Computed values

A neutral Ag antisite on the Cu site (AgCu) in Mo2Ag2Cu intermetallic (No. 107) (25-atom supercell, referenced to the pure elements) was studied in MACE-MPA-0 (machine-learned potential), where its E_form equals 0.52 eV. Within PBE+D3(BJ), Ti2SSe2Te (P-3m1) is found to have a mean density of states in a window of roughly ±0.4 eV centred on E_F of 0.608 states/eV per atom. The (010) surface of Cd3S2Se (No. 44) (12.6 Å thin film) was studied in HSE06@PBE, where its theoretical energy gap equals 2.07 eV. Within MACE-MPA-0+D3(BJ) (machine-learned potential), a freestanding sheet of magnesium tin oxide (MgSn5O6) (No. 25) (2L) is found to have a cleavage energy E_cl of 0.64 J/m². WAsI (No. 6) was studied in LDA (remark: doubtful: it includes the strain energy of another functional's geometry), where its E_form equals 0.07 eV per atom. Ga substituting for Si in orthorhombic tridymite (SiO2) (C2221) (25% Ga) was studied in PBE, where its M_tot per cell equals 1 Bohr magnetons and its maximum spin magnetic moment on a single atom equals 0.273 Bohr magnetons. Within revTPSS, the (110) surface of titanium tin sulfide (TiSnS4) (No. 74) (5.0 Å thin film) is found to have an electron affinity of 5.17 eV. Within r2SCAN, a neutral Cu interstitial (Cu_{i}) in osmium tin oxide (Os3Sn15O14) (No. 8) (32-atom supercell) is found to have a theoretical largest gap near E_F of 1.713 eV and a theoretical energy separation between the highest filled and lowest empty states of 0.000 eV. Within SevenNet-l3i5 (machine-learned potential), SrPbS2O6 (No. 6) is found to have an E_form of -1.74 eV per atom. Within r2SCAN, a Se atom occupying a P lattice site (SeP) (next to 6 Os and 3 Zr) in zirconium osmium phosphide (ZrOsP) (No. 157) (1 out of 9) is found to have a ΔE_sub of 1.89 eV. A neutral Te vacancy (next to 1 Ga and 3 Li) in LiGaTe2 (R3m) (28-atom cell) was studied in PBEsol, where its mean density of states in a window of roughly ±0.4 eV centred on E_F equals 0.059 states/eV per atom. The (11-20) surface of ordered Sc0.5Al0.5N (No. 166) (4.5 Å thin film) was studied in BLYP, where its electron affinity equals 2.94 eV. Within PET-MAD-S 1.6 (machine-learned potential), aluminum oxide (Al2O3) (No. 160) is found to have a cell volume per atom of 9.1 Å³/atom. Experimentally, Al2O3 (R-3c) has a volume of 8.47 Å³/atom (diffraction). The (10-10) surface of 2H-GaAs (13.9 Å thin film) was studied in HSE06@PBE, where its theoretical min. direct gap equals 1.471 eV. Experiment gives bulk GaAs (zincblende, F-43m) a band gap of 1.5 eV. Within PBE, the (010) surface of Ta3CN2 (Amm2) (9.2 Å film) is found to have a surface formation energy of 3.05 J/m². The (10-10) surface of molybdenum nitride (MoN) (No. 194) (9.8 Å thin film) was studied in MACE-MPA-0 (machine-learned potential), where its surface formation energy equals 1.70 J/m². Within revPBE, the (110) surface of ordered Sc0.5In0.5N (No. 123) (9.1 Å thin film) is found to have an ionisation energy of 3.72 eV. Within PBE+D3(BJ), ordered Ge0.5Si0.5O2 (No. 5) is found to have an E_form of -2.18 eV per atom. The (111) surface of Si-I (slab thickness 6.3 Å, H-passivated) was studied in PBE, where its ionisation energy equals 4.93 eV. Zn substituting for Ga (site 3 of 3) in Ga3Al4P7 (R3m) (1 in 9) was studied in r2SCAN, where its lattice parameter along the a axis equals 3.865 angstrom, its cell parameter along the c axis equals 66.26 angstrom, its ⟨d⟩ from the doped site to its 4 NNs equals 2.366 angstrom and its ΔV_atom/V_atom equals -0.107 %. A neutral Hf vacancy (site 1 of 2) in HfTiSi2 (Pmc21) (32-atom cell, from the pure elements) was studied in PET-MAD-S 1.6 (machine-learned potential), where its E_form equals 3.49 eV. Within PBE, Sn3Ge4C3 (No. 8) (remark: doubtful) is found to have a mean density of states in a window of roughly ±0.4 eV centred on E_F of 0.093 states/eV per atom. Within PBE, ordered Cs0.5Rb0.5H2PO4 (No. 6) is found to have a ρ_calc of 2.880 g/cc, an average nearest-neighbour interatomic distance of 1.474 angstrom, a lattice parameter along the a axis of 4.957 angstrom, a unit-cell parameter b of 6.360 angstrom, a cell parameter along the c axis of 7.856 angstrom and a conventional-cell β of 106.3 °. Within r2SCAN, Zr4C3N (No. 221) is found to have a B_0 of 241 GPa. Within MACE-MPA-0 (machine-learned potential), Ni substituting for Fe in BaFeCoAs2 (I-4m2) (1 in 5) is found to have a ΔE_sub of -0.30 eV. Within r2SCAN, the (100) surface of MgZnO2 (Cmmm) (7.9 Å film) is found to have a work function Φ of 6.05 eV. A slab model of the (11-20) surface of ordered Mg0.5Zn0.5Se (approximately 8 Å thick, {110} in cubic notation) was studied in PBEsol, where its electron affinity equals 3.72 eV. Within PBE, a neutral Li antisite on the Pb site (LiPb) (next to 13 Li and 1 Pb) in Li7Pb2 intermetallic (No. 65) (36-atom supercell) is found to have a mean density of states in a window of roughly ±0.4 eV centred on E_F of 0.240 states/eV per atom. Within revPBE, the (11-20) surface of Tl3AsSe3 (R3m) (14.6 Å film) (remark: doubtful: it includes the strain energy of another functional's geometry) is found to have a surface formation energy of 0.04 J/m². Within PBE+D3, the (0001) surface of SnO2 (P3221) (6.3 Å film) is found to have an ionisation energy of 7.62 eV. When SnO2 (rutile, P42/mnm) is measured, the ionisation energy is 8.5 eV. Within PBEsol, W2MoGe2Si4 (No. 42) is found to have a Debye temperature (elastic) of 593.6 K. Within MACE-MPA-0 (machine-learned potential), SnIrO4 (I41md) is found to have an E_form of -1.30 eV per atom.